Calculated properties

RuO2 (ruthenium oxide) [C2/m], under biaxial strain of +1% in the (001) plane
functional: MACE-MPA-0 (machine-learned potential)
volume: 11.7 Å³ per atom
lab value: unstrained RuO2 (P42/mnm): volume 10.46 Å³/atom (diffraction)

Mg3ZnSeS2Te [Fmm2]
functional: GGA-PBEsol
volume: 24.8 Å³ per atom

C4H5F3O3 [P-1], at 6 GPa
functional: HSE06+D3
volume: 7.8 Å³ per atom

RbKH2I4 [I422], ordering with I422 symmetry, 100% of pairs unlike
functional: MACE-MPA-0 (machine-learned potential)
volume: 38.0 Å³ per atom